Calculated properties

| Formula | Space group | Case | Method | Remark | Volume [Å³ per atom] | measured |
|---|---|---|---|---|---|---|
| GeSi2Sn | Cc, No. 9 | - | DFT-HSE06 | - | 24 | - |
| tellurium | P3121, No. 152 | +1% uniaxial strain along [0001] | PBEsol+D3 | doubtful: it relaxed to a cell whose proportions differ from the given one's by over 8% | 31 | unstrained Te (P3121): volume 33.94 Å³/atom (diffraction) |